First-principles data

With rev-vdW-DF2, we obtain for a sheet of Sb2Se3 (Pnma) (1 layer) an energy of cleavage of 0.4 J/m².
With PBE, we obtain for Ge(110) surface (18.3-Å-thick slab passivated with hydrogen) a valence band maximum below the vacuum level of 4.3 eV.
With PBE, we obtain for a neutral N vacancy (next to 4 In and 2 Sc) in ScInN2 (P4/mmm) (32-atom cell) an average outward movement of the atoms coordinating the defect site of 0.025 Å and a maximum change in position of a host atom of 0.152 Å.
With PBEsol, we obtain for TiC (P63/mmc) a DOS within ~0.2 eV of E_F of 0.121 states/eV per atom.
Calculations on a two-dimensional crystal of orthorhombic SnSe (Pnma) (2 layers thick) with rev-vdW-DF2 yield a valence band maximum below the vacuum level of 4.5 eV. When SnSe (orthorhombic (GeS-type, Pnma)) is measured, the ionisation energy is 4.92 eV ((100) face, XPS secondary cut-off).
Calculations on the (11-20) surface of TlSbTe2 (R-3m) (9.0 Å film) with SevenNet-l3i5 (machine-learned potential) yield a surface energy per unit area of 0.2 J/m².
Calculations on a neutral O interstitial in Cu2O (Pn-3m) (24-atom cell, Cu-rich) with SevenNet-l3i5 (machine-learned potential) yield a defect formation energy of 1.3 eV.
Calculations on α-quartz SiO2(0001) surface (P3221) (9.1 Å thin film) with MACE-MPA-0 (machine-learned potential) yield a surface energy per unit area of 2.2 J/m². When SiO2 (quartz, P3121) is measured, the mean surface energy is 0.78 J/m² (powder).
Calculations on a neutral Mg vacancy in rutile MgF2 (P42/mnm) (under +1.5% of biaxial strain in the (001) plane, 24-atom cell, Mg-rich) with PET-OMat-S+D3(BJ) (machine-learned potential) yield a defect formation energy of 12.9 eV.
With PBE, we obtain for YAl3N4 (Cm) a length of lattice vector a of 11.93 Å, a unit cell dimension b of 3.297 Å, a c-axis lattice parameter of 5.770 Å, a density of 3.760 g/cc, a ⟨d_NN⟩ of 1.946 Å and a lattice angle β of the conventional cell of 118.4 deg.
With SevenNet-0 (machine-learned potential), we obtain for ordered Si0.5Ge0.5O2 (P63mc) a formation energy from the elements of -2.2 eV atom⁻¹.
Calculations on FeCoO2(110) surface (P4/mmm) (6.3 Å thin film) with PBEsol (remark: not the ground state) yield a computed band gap E_g of 0.0 eV.
With SevenNet-l3i5 (machine-learned potential), we obtain for WCrSi4 (C2/m) a Hill shear modulus of 82.51 GPa, a Hill-averaged Young's modulus of 218.8 GPa, a Poisson's ratio from the Hill-averaged bulk and shear moduli of 0.326, an isotropic aggregate V_P of 6.563 km/s, an aggregate shear-wave velocity V_S of 3.338 km/s and a θ_D from the mean sound velocity of 473.5 K.
Calculations on Na2NbSbO6 (R3) with LDA yield a Hill shear modulus of 40.95 GPa, a Hill-averaged Young's modulus of 106.1 GPa, a maximum zone-centre vibrational frequency of the computational cell of 721.9 cm⁻¹, an E_mix (ref. NaNbO3 and NaSbO3, both R-3) of 50.00 meV per atom, a Poisson's ratio from the Hill-averaged bulk and shear moduli of 0.295 and an isotropic aggregate V_P of 5.488 km/s.
Calculations on an aluminum-for-germanium substitution (Al_{Ge}) (site 4 of 4) in Ge4SiC (P3m1) (1-in-16 replacement) with SevenNet-0 (machine-learned potential) yield a substitution energy E_sub of 0.3 eV.
With LDA, we obtain for the (010) surface of GeSi2N4 (P21/m) (7.4 Å film) a valence band maximum below the vacuum level of 6.2 eV.
Calculations on a selenium-for-nitrogen substitution (Se_{N}) (next to 3 Sc and 3 Y) in YScAlN3 (P3m1) (8.33% Se substitution) with PBEsol yield a computed widest DOS gap near the Fermi level E_F of 0.224 eV and a computed energy gap between occupied and unoccupied states of 0.000 eV.
Calculations on the (11-20) surface of CoCu (P-6m2) (7.4 Å film) with r²SCAN yield a net magnetization of 0.9 Bohr magnetons per atom.
With PBEsol, we obtain for Pt2Ga3 (P-3m1) a DOS within ~0.4 eV of E_F of 0.221 states/eV per atom.
Calculations on zinc-blende BeTe(110) surface (9.9 Å thin film) with SevenNet-l3i5 (machine-learned potential) yield a surface energy per unit area of 0.4 J/m².
Calculations on SnGeSi2O8 (C2) with PBEsol yield a harmonic average of the effective mass of holes over crystal directions of 3.249 m0 and an E_mix (ref. GeSiO4 and SnSiO4, both C2221) of 0.570 meV per atom.
With PET-OMat-S (machine-learned potential), we obtain for TiHfCN(11-20) surface (R3m) (4.7 Å thin film) a surface energy per unit area of 3.2 J/m².
With r²SCAN, we obtain for MoTa2VO8 (Cm) (remark: doubtful: the cell and its end members may not have kept one structure) an E_mix (ref. MoV3O8 and MoTa3O8, both Cm) of -55.19 meV per atom.
With LDA, we obtain for HInO2(100) surface (Pmn21) (8.1 Å thin film) (remark: doubtful) a separation of the closest pair of atoms of 1.104 Å.
With SCC-DFTB (tight binding), we obtain for the (001) surface of Ag (Fm-3m) (12.2 Å film) a DOS within ~0.2 eV of E_F of 0.326 states/eV per atom.
With PBE, we obtain for MgLiP(10-10) surface (P-62m) (17.0 Å thin film) a ⟨d_NN⟩ of 2.540 Å, a distance between the top and bottom atomic planes of the slab of 15.43 Å and a separation of the closest pair of atoms of 2.433 Å.
With GFN1-xTB (tight binding), we obtain for ordered Sn0.375Si0.625 (P-43m) a Hill shear modulus of 25.66 GPa, a Hill-averaged Young's modulus of 68.88 GPa, a maximum zone-centre vibrational frequency of the computational cell of 436.5 cm⁻¹ and a mixing enthalpy (reference states: Si and Sn, both in space group Fd-3m) of 144.7 meV per atom.
With HSE06@PBE, we obtain for monoclinic HfO2(001) surface (5.2 Å thin film) an E_vac − E_CBM of 2.2 eV. In experiments on HfO2 (phase not stated), the electron affinity is 2.7 eV.
Calculations on 2H-SiC with HSE06@PBE yield a computed minimum direct band gap of 5.041 eV. Experiment gives SiC (cubic, F-43m) a smallest direct gap of 6.0 eV (300 K).
With PBEsol, we obtain for Ga3AlN2P2 (P3m1) a length of lattice vector a of 3.493 Å and a c-axis lattice parameter of 11.49 Å.
With PBE, we obtain for YPt5 (P6/mmm) a DOS within ~0.4 eV of E_F of 0.666 states/eV per atom.
Calculations on a copper-for-zinc substitution (Cu_{Zn}) (site 1 of 2) in MgZn2O3 (P3m1) (1-in-8 replacement) with PBEsol yield a substitution energy E_sub of 2.6 eV.